| Compound | Space group | Case | Functional | Remark | Result | experiment |
|---|---|---|---|---|---|---|
| NbTa₃P₄ | Pmmm, #47 | - | revTPSS | - | computed band gap Eg 0.00 eV | - |
| WTi | Cmmm, #65 | ε_[010] = -3%, uniaxial | WC | - | average DOS within approximately ±0.2 eV of the Fermi level 1.391 states/eV per atom; average vF 4.068 10⁵ m/s | - |
| NbTaS₅ | Amm2, #38 | - | DFT (PBEsol) | - | average DOS within approximately ±0.2 eV of the Fermi level 0.556 states/eV per atom | - |
| W2Se3S | Cm | - | r²SCAN+rVV10 | - | atomic volume 20.1 Å3/atom | - |
| CaI₂ | P4₂/mnm, #136 | - | r2SCAN meta-GGA | - | atomic volume 42.9 Å3/atom | - |
| GaInO₃ II | - | at 1.5 GPa | DFT (PBE) | - | harmonic average of the effective mass of holes over crystal directions 1.531 m₀ | - |
| Pd₇Se₂ | P2₁/c, #14 | (010) plane strained biaxially by -2.4% | DFT (PBEsol) | - | atomic volume 15.1 Å3/atom | unstrained Pd7Se2 (P21/c): volume = 15.45 Å³/atom (diffraction) |
| tetragonal RhTi | - | -3% equibiaxial strain in (110), other strain components zero | DFT (PBEsol) | - | average DOS within approximately ±0.2 eV of the Fermi level 1.193 states/eV per atom; average vF 3.708 10⁵ m/s | - |
| SnPb₆Se₇ | I4/mmm, #139 | - | DFT (PBE) | without LO-TO splitting | highest-frequency Γ mode without LO–TO splitting 143 cm⁻¹ | - |
| RuTiO₄ | Cmmm, #65 | (100) plane strained biaxially by +3% | DFT (PBE) | - | maximum first-shell O–neighbour separation r_max 2.093 angstrom; strain component in the direction normal to (100) -0.985 % | - |
| t-ZrO₂ | - | - | DFT (PBEsol) | - | computed direct band gap 4.123 eV | ZrO2 (tetragonal, P42/nmc): smallest direct gap = 5.87 eV (film, nanostructure, 5 nm layers in Al2O3 nanolaminate, Al2O3 absorption subtracted, optical transmission and reflection) |
| ZrP | Fm-3m | - | PET-OMAD-S (machine-learned potential) | without LO-TO splitting | highest-frequency Γ mode without LO–TO splitting 329 cm⁻¹ | - |
| SnMg₂SiN₄ | I4̄, #82 | (001) plane strained biaxially by +1% | PET-OMAD-S+D3(BJ) (machine-learned potential) | - | strain-induced change in total energy 0.736 meV atom⁻¹; ⟨σ∥⟩ (tension positive) 1.059 GPa | - |
| TiCdNSb | P3m1, #156 | - | PET-OMat-S (machine-learned potential) | - | formation enthalpy -0.05 eV atom⁻¹ | - |
| Rb₃CsH₄ | Pm3̄m, #221 | ε_[110] = -0.75%, uniaxial | DFT (PBEsol) | - | theoretical density 2.988 g/cm^3; mean nearest-neighbour distance 3.009 angstrom; minimum first-shell coordination distance d_min of Rb 3.009 angstrom; maximum first-shell Rb–neighbour separation r_max 3.018 angstrom; mean lateral strain ε_lat 0.174 % | - |
| rock-salt SnP | - | - | r2SCAN meta-GGA | - | atomic volume 21.4 Å3/atom | - |
| Cd2SeTe | P3m1 | +3% biaxial strain in the (0001) plane, other dimensions held | DFT (PBEsol) | - | mean nearest-neighbour distance 2.723 angstrom; minimum first-shell coordination distance d_min of Se 2.666 angstrom; maximum first-shell Se–neighbour separation r_max 2.741 angstrom | - |
| PbCdAs₂ | P4̄m2, #115 | - | DFT-LDA | - | average vF 4.105 10⁵ m/s | - |
| MnTe | P6₃/mmc, #194 | - | DFT (PBE) | doubtful: the result may owe much to the strain of another method's geometry | average DOS within approximately ±0.2 eV of the Fermi level 0.361 states/eV per atom; average vF 3.215 10⁵ m/s; largest on-site spin moment 3.739 Bohr magnetons | ordered moment = 4.62 μB (for Mn, at 2 K, by neutron diffraction, on a single crystal) |
| rhombohedral Al₄C₃ | R3̄m, #166 | - | DFT-LDA | - | computed direct band gap 1.996 eV | - |
| AlGa₃P₂As₂ | Pmm2, #25 | +2% [001] uniaxial strain, lateral dimensions fixed | PET-OMat-S (machine-learned potential) | - | strain-induced change in total energy 3.013 meV atom⁻¹; uniaxial tensile stress (negative in compression) 2.148 GPa | - |
| TiTaNbN3 | Imm2 | +1.2% biaxial strain in the (010) plane | DFT-LDA | - | average DOS within approximately ±0.2 eV of the Fermi level 0.421 states/eV per atom; strain-induced change in total energy 6.978 meV atom⁻¹; ⟨σ∥⟩ (tension positive) 8.870 GPa | - |
| YGe₃ | Cmcm, #63 | - | DFT-LDA | - | average DOS within approximately ±0.2 eV of the Fermi level 0.316 states/eV per atom | - |
| BaSrTi2O6 | Pmm2 | +1% biaxial strain in the (100) plane | DFT (PBEsol) | - | lattice constant a 3.908 angstrom; b-axis lattice constant 7.939 angstrom; c 4.020 angstrom; theoretical density 5.548 g/cm^3; mean nearest-neighbour distance 2.075 angstrom; minimum first-shell coordination distance d_min of O 1.850 angstrom | - |